DFT results

DFT (LDA) predicts that a 2D sheet of ordered Sb2Se1.5Te1.5 (Pm) (1 layer) has a CBM depth below vacuum of 4.22 eV. r2SCAN+rVV10 predicts that As replacing Se (As_Se) (site 4 of 4) in a sheet of GeSb2Se4 (1 in 16) (remark: doubtful) has a total magnetic moment per cell of 0.333 Bohr magnetons and a largest local spin magnetic moment μ_spin of 0.031 Bohr magnetons. DFT (PBE) gives TiLuB2O6 (R-3) a magnetization M of 0.10 Bohr magnetons per atom. DFT (PBEsol) gives a (010)-oriented GaCuSeTe surface (Cc) (8.2 Å film) an ionization potential (IP) of 5.04 eV. DFT (PBE) predicts that Ag substituting for Ge in Si2GeO6 (C2) (1 in 4) has an a-axis length of 8.898 Å, a length of lattice vector b of 4.970 Å, a cell parameter along the c axis of 5.724 Å, a mean dopant–neighbour distance over the 4 closest atoms of 1.987 Å and a change in average atomic volume of 3.168 %. SCAN predicts that neutral antisite Ta on the Zr sublattice (Ta_Zr) in TaZrN2 (P-6m2) (36-atom cell) has a density of electronic states g(E) within roughly 0.4 eV on either side of the Fermi level of 0.334 states/eV per atom. r2SCAN+rVV10 gives ordered W0.5Mo0.5SSe (Cm) a mean atomic volume of 19.5 A^3/atom. DFT (r2SCAN) predicts that a neutral Sn vacancy (V_Sn) (6-fold site) in Sn3Pt2 (P6_3/mmc) (30-atom cell, Pt-rich) (remark: doubtful: it includes the strain energy of another functional's geometry) has a defect formation enthalpy ΔH_f of 0.94 eV. DFT (PBEsol) gives Al3Ga3AsP5 (Cm) a mean As–neighbor distance (4 nearest neighbors) of 2.429 Å and a mean P–neighbor distance (4 nearest neighbors) of 2.367 Å. Experiment gives Li3Sb (α, Na3As type, P63/mmc) an ionisation energy of 3.9 eV (photoemissive threshold). DFT (PBE) predicts that a (110)-oriented cubic Li3Sb surface (18.5 Å film) has an ionization potential (IP) of 3.89 eV. As measured, MnPS3 (layered MPS3 structure, C2/m) has a work function of 5.45 eV (few layers, 13 layers, (001) face, ARPES secondary electron cutoff). DFT (PBE) gives a 2D sheet of MnPS3 (C2/m) (1 layer) (remark: not the ground state) a WF of 5.17 eV. DFT (r2SCAN) gives a (010)-oriented ordered Hf0.25Zr0.75O2 surface (Immm) (3.5 Å film) a WF of 5.84 eV. DFT (PBEsol) predicts that a neutral N vacancy (V_N) (site 7 of 8) in ordered Si0.5Ge2.5N4 (Pm) (28-atom cell) (remark: doubtful) has a total magnetic moment per cell of 0.168 Bohr magnetons and a largest local spin magnetic moment μ_spin of 0.036 Bohr magnetons. PET-OMat-S+D3(BJ) (machine-learned potential) predicts that K4Mg3NiF12 (Im-3m) has a transverse wave speed c_T in a polycrystalline solid of 3.700 km/s and a Debye characteristic temperature from elastic data of 519.7 K. DFT (PBE) predicts that a (001)-oriented FeF2 surface (P4_2/mnm) (5.6 Å film) (remark: not the ground state) has a CBM depth below vacuum of 4.37 eV. DFT (LDA) predicts that the (010) surface of In2Al2PAs3 (Cm) (8.2 Å film) has an ionization potential (IP) of 5.44 eV. DFT (r2SCAN) gives the (111) surface of diamond cubic Si (Fd-3m) (6.3 Å film, hydrogen-capped) a nucleus-to-nucleus film thickness excluding hydrogen atoms of 3.875 Å and a d_min (non-H atoms only) of 2.351 Å. r2SCAN+rVV10 predicts that a neutral Zr-on-Sn antisite in A15 Zr3Sn (Pm-3n) (32-atom cell, Zr-rich) (remark: doubtful: it includes the strain energy of another functional's geometry) has a defect formation enthalpy ΔH_f of -0.15 eV. DFT (PBEsol) predicts that Ga3Sc2Y2N7 (Imm2) (remark: doubtful) has an orientationally averaged electronic relative permittivity ε_r,∞ of 10.11 and a long-wavelength index of refraction (isotropic average) of 3.179. DFT (PBE) gives a (101)-cut slab of Fe2BaAs2 (about 8 Å thick) (remark: doubtful: the cells may be in different spin or electronic states, so their differences needn't come from the stated change) a WF of 3.16 eV. DFT (PBE) gives the (010) surface of Hf3ZrCN (Amm2) (15.1 Å film) a density of electronic states g(E) within roughly 0.2 eV on either side of the Fermi level of 0.618 states/eV per atom. DFT (PBEsol) gives β1-NiZn (P4/mmm) a density of electronic states g(E) within roughly 0.4 eV on either side of the Fermi level of 0.360 states/eV per atom. revTPSS gives a neutral C self-interstitial (C_i) in HfSi4C5 (I-4) (40-atom cell) a calculated largest eigenvalue gap in the neighborhood of the Fermi level of 0.592 eV and a calculated highest occupied to lowest unoccupied eigenvalue gap of 0.592 eV. DFT (PBEsol) gives a (100)-cut slab of ZrO2 (about 8 Å thick) a CBM depth below vacuum of 3.77 eV.